Calculated properties

Within PBE+D3(BJ), Sn2GeSi (space group P-4m2) is found to have an incompressibility of 50 GPa. Within PET-OMat-S (machine-learned potential), intermetallic DyFeCo4 (space group P-6m2) is found to have an incompressibility of 133 GPa. Al3P2Sb (space group P3m1) was studied in PET-OMAD-S+D3(BJ) (machine-learned potential), where its incompressibility equals 73 GPa. Within MACE-MPA-0 (machine-learned potential), magnesium cadmium aluminum oxide (MgCdAl4O8) (space group F-43m) is found to have an incompressibility of 175 GPa. SnCSi2O8 (space group Imm2) was studied in MACE-MPA-0+D3(BJ) (machine-learned potential), where its incompressibility equals 127 GPa. Within r2SCAN meta-GGA, AlTlPAs (space group P3m1) is found to have an incompressibility of 64 GPa. Within DFT (PBEsol), titanium indium nitride (TiInN2) (space group P4/mmm) (at the lattice parameters of HfTiN2) is found to have an incompressibility of 283 GPa. Experimentally, NiH (Fm-3m) has a bulk modulus of 191 GPa (gamma2, fcc metal lattice with octahedral H (rocksalt), powder, 300 K, x-ray diffraction equation of state). Within PET-OMat-S (machine-learned potential), nickel hydride (NiH) (space group Fm-3m) is found to have an incompressibility of 208 GPa. hafnium aluminum carbide (Hf5Al2C3) (space group R-3m) was studied in SevenNet-l3i5 (machine-learned potential), where its incompressibility equals 141 GPa. magnesium zinc oxide (MgZn2O3) (space group P3m1) (at the lattice parameters of CdZn2O3) was studied in MACE-MPA-0 (machine-learned potential), where its incompressibility equals 65 GPa. Within MACE-MPA-0 (machine-learned potential), TiMg2GeS6 (space group R3) is found to have an incompressibility of 62 GPa. Experiment gives NbP (I41md) a bulk modulus of 207 GPa (synchrotron XRD in a diamond anvil cell). niobium phosphide (NbP) (space group P6_3/mmc) (initially NiAs-type) was studied in PET-OMat-S (machine-learned potential), where its incompressibility equals 173 GPa. Within DFT-LDA, Sn2GeSi5 (space group Pm) is found to have an incompressibility of 73 GPa. Sc4GaN5 (space group C2/m) was studied in PET-MAD-S 1.6+D3(BJ) (machine-learned potential), where its incompressibility equals 208 GPa. RuNiSi4 (space group R-3m) was studied in SevenNet-0 (machine-learned potential), where its incompressibility equals 140 GPa. When W (Im-3m) is measured, the bulk modulus is 311.5 GPa (273 K, adiabatic, from single-crystal elastic constants). Within GFN1-xTB (tight binding), W is found to have an incompressibility of 285 GPa. Within PET-OMat-S (machine-learned potential), intermetallic PdCo2Ni (space group P2_1/m) is found to have an incompressibility of 183 GPa. Ge9Si (space group I-4m2) was studied in DFT-LDA, where its incompressibility equals 75 GPa. Within MACE-MPA-0 (machine-learned potential), indium aluminum oxide (InAlO3) (space group Pm-3m) is found to have an incompressibility of 146 GPa. barium manganese sulfide (Ba2MnS3) (space group P-6) was studied in SevenNet-0 (machine-learned potential) (remark: doubtful: it relaxed to a cell whose proportions differ from the given one's by over 8%), where its incompressibility equals 25 GPa. Experimentally, Ge (Fd-3m) has a bulk modulus of 77.8 GPa (single crystal, 298 K, from single-crystal stiffnesses). Within optB86b-vdW, diamond-cubic Ge (space group Fd-3m) is found to have an incompressibility of 61 GPa. Within DFT (PBE), cubic perovskite SnPbO3 is found to have an incompressibility of 145 GPa. In the lab, GeZrO4 (I41/a) shows a bulk modulus of 238 GPa (high-pressure angle-dispersive powder X-ray diffraction). Within r2SCAN meta-GGA, GeZrO4 (space group Cmmm) is found to have an incompressibility of 228 GPa. Sn2SeO3 (space group R-3m) was studied in DFT (PBEsol), where its incompressibility equals 77 GPa. W4Ag (space group I4/m) was studied in EAM (force field), where its incompressibility equals 254 GPa. Within DFT (PBE), intermetallic ZrZn2Al (space group P4/mmm) is found to have an incompressibility of 99 GPa. Ag3Ca3P2Sb (space group P-6) was studied in PET-OMat-S (machine-learned potential), where its incompressibility equals 58 GPa. intermetallic Ag3Cu3Sn2 (space group Pm) was studied in MACE-MPA-0 (machine-learned potential), where its incompressibility equals 81 GPa. In experiments on SiC (zinc blende (3C, beta), F-43m), the bulk modulus is 225 GPa (quoted earlier experiment). Within GFN1-xTB (tight binding), SiC (space group P-6m2) is found to have an incompressibility of 198 GPa. intermetallic PtAu (space group Pm-3m) was studied in DFT (PBE), where its incompressibility equals 182 GPa. Within EAM (force field), Mo3Co (space group Cmmm) (remark: doubtful: it relaxed to a cell whose proportions differ from the given one's by over 8%) is found to have an incompressibility of 203 GPa. K2AgAlCl6 (space group Fm-3m) was studied in DFT (PBE), where its incompressibility equals 29 GPa.